Simulation summary

We ran PET-OMat-S (machine-learned potential) on ScGaCu$_2$Se$_4$ (No. 82) and found that its Hill-averaged shear modulus G<sub>H</sub> is 16.53 GPa, its VRH-averaged elastic modulus E is 45.39 GPa, its C11 is 71.65 GPa, its C12 is 51.86 GPa, its C13 is 52.76 GPa and its C33 is 78.42 GPa.
When CInNbS (R3m, #160) is calculated with PET-OMat-S (machine-learned potential), the Hill-averaged shear modulus G<sub>H</sub> is 44.98 GPa, the VRH-averaged elastic modulus E is 107.3 GPa, the C11 is 177.4 GPa, the C12 is 42.82 GPa, the C13 is 15.16 GPa and the C33 is 76.35 GPa.
When CFe<sub>3</sub>Ga (Pm-3m, #221) is calculated with PET-OMat-S (machine-learned potential), the Hill-averaged shear modulus G<sub>H</sub> is 116.8 GPa, the VRH-averaged elastic modulus E is 293.3 GPa, the C11 is 416.3 GPa, the C12 is 92.43 GPa, the C44 is 93.61 GPa and the ν<sub>H</sub> is 0.256.
When AuAlO2 (R-3m) is calculated with SevenNet-0 (machine-learned potential), the Hill-averaged shear modulus G<sub>H</sub> is 57.28 GPa, the VRH-averaged elastic modulus E is 155.2 GPa, the C11 is 255.3 GPa, the C12 is 93.44 GPa, the C13 is 126.7 GPa and the C33 is 475.3 GPa.
When In<sub>2</sub>N<sub>3</sub>Y (P-3m1, #164) is calculated with PET-MAD-S 1.6 (machine-learned potential), the Hill-averaged shear modulus G<sub>H</sub> is 95.76 GPa, the VRH-averaged elastic modulus E is 241.2 GPa, the C11 is 322.3 GPa, the C12 is 103.9 GPa, the C13 is 82.72 GPa and the C33 is 322.2 GPa.
When AgB<sub>2</sub>C<sub>2</sub>Li (P-3m1, #164) is calculated with SevenNet-l3i5 (machine-learned potential) (remark: doubtful: it relaxed to a cell whose proportions differ from the given one's by over 8%), the Hill-averaged shear modulus G<sub>H</sub> is 46.53 GPa, the VRH-averaged elastic modulus E is 126.1 GPa, the C11 is 492.0 GPa, the C12 is 163.8 GPa, the C13 is 50.28 GPa and the C33 is 123.9 GPa.
When Ti2PtNiSi4 (Pm) is calculated with PET-OMat-S (machine-learned potential), the Hill-averaged shear modulus G<sub>H</sub> is 65.27 GPa, the VRH-averaged elastic modulus E is 168.8 GPa, the ν<sub>H</sub> is 0.293, the longitudinal sound speed in the polycrystalline material is 5.885 km s⁻¹, the aggregate shear-wave velocity V<sub>S</sub> is 3.183 km s⁻¹ and the Debye temperature derived from elastic moduli is 430.0 K.
We ran PBEsol on cubic InP (F-43m, #216) and found that its Hill-averaged shear modulus G<sub>H</sub> is 32.36 GPa, its VRH-averaged elastic modulus E is 83.57 GPa, its C11 is 94.56 GPa, its C12 is 52.82 GPa and its C44 is 43.42 GPa. Experiment gives it a shear modulus of 33 GPa, a Young's modulus of 92 GPa (zincblende, single crystal, 300 K, any direction within (111) plane, derived from measured elastic constants, ultrasound velocity), a C11 of 102.2 GPa (single crystal, 298 K), a C12 of 57.6 GPa (single crystal, 298 K) and a C44 of 45.6 GPa (298 K).
When Co<sub>2</sub>Fe<sub>3</sub>Pd<sub>7</sub> (P-4m2, #115) is calculated with MACE-MPA-0 (machine-learned potential), the Hill-averaged shear modulus G<sub>H</sub> is 79.44 GPa, the VRH-averaged elastic modulus E is 207.1 GPa, the C11 is 239.9 GPa, the C12 is 146.0 GPa, the C13 is 141.4 GPa and the C33 is 243.8 GPa.
When wurtzite HgTe (P6<sub>3</sub>mc, #186) is calculated with PET-OMAD-S (machine-learned potential), the Hill-averaged shear modulus G<sub>H</sub> is 9.97 GPa, the VRH-averaged elastic modulus E is 27.48 GPa, the C11 is 51.28 GPa, the C12 is 35.64 GPa, the C13 is 25.30 GPa and the C33 is 64.72 GPa. In the lab, HgTe (F-43m) shows a shear modulus of 14.7 GPa and a Young's modulus of 39.4 GPa (290 K, Hill average from single-crystal stiffnesses).
We ran PET-OMat-S (machine-learned potential) on rock-salt CdSe and found that its Hill-averaged shear modulus G<sub>H</sub> is 30.07 GPa, its VRH-averaged elastic modulus E is 77.63 GPa, its C11 is 107.5 GPa, its C12 is 38.97 GPa, its C44 is 27.56 GPa and its ν<sub>H</sub> is 0.291. Experiment gives CdSe (P63mc) a shear modulus of 15.3 GPa, a Young's modulus of 50 GPa and a Poisson's ratio of 0.37.
We ran PBE+D3(BJ) on AlLaS<sub>3</sub> (I-4m2, #119) (at the lattice parameters of LaAlSe<sub>3</sub>) and found that its Hill-averaged shear modulus G<sub>H</sub> is 19.91 GPa, its VRH-averaged elastic modulus E is 50.61 GPa, its C11 is 87.21 GPa, its C12 is 25.03 GPa, its C13 is 11.69 GPa and its C33 is 66.39 GPa.
We ran MACE-MPA-0 (machine-learned potential) on AlMo<sub>2</sub>TaW<sub>4</sub> (P4/mmm, #123) and found that its Hill-averaged shear modulus G<sub>H</sub> is 93.61 GPa, its VRH-averaged elastic modulus E is 253.3 GPa, its C11 is 422.8 GPa, its C12 is 227.3 GPa, its C13 is 222.7 GPa and its C33 is 396.0 GPa.
When ordered Ge<sub>0.9</sub>Si<sub>0.1</sub> (R3m, #160) is calculated with GFN1-xTB (tight binding), the Hill-averaged shear modulus G<sub>H</sub> is 34.54 GPa, the VRH-averaged elastic modulus E is 88.85 GPa, the C11 is 119.5 GPa, the C12 is 46.62 GPa, the C13 is 41.71 GPa and the C33 is 124.4 GPa.
We ran PBE+D3(BJ) on 1T-HfS<sub>2</sub> (P-3m1, #164) and found that its Hill-averaged shear modulus G<sub>H</sub> is 29.14 GPa, its VRH-averaged elastic modulus E is 70.66 GPa, its C11 is 146.2 GPa, its C12 is 27.22 GPa and its C13 is 9.08 GPa.
When zinc-blende GaN (F-43m) is calculated with PET-OMAD-S (machine-learned potential), the Hill-averaged shear modulus G<sub>H</sub> is 100.1 GPa, the VRH-averaged elastic modulus E is 253.3 GPa, the C11 is 260.9 GPa, the C12 is 138.9 GPa, the C44 is 139.5 GPa and the ν<sub>H</sub> is 0.265. Measurements on it find a C11 of 285 GPa (4.7 K, picosecond acoustics). Measurements on GaN (F-43m) find a Young's modulus of 293 GPa (film, Berkovich nanoindentation), a C12 of 149 GPa (film, 515 nm, 295 K, surface Brillouin scattering) and a C44 of 157.7 GPa (film, 515 nm, 295 K, surface Brillouin scattering). Measurements on GaN (P63mc) find a shear modulus of 123 GPa (isotropic average of measured elastic constants) and a Poisson's ratio of 0.18 (single crystal, 298 K).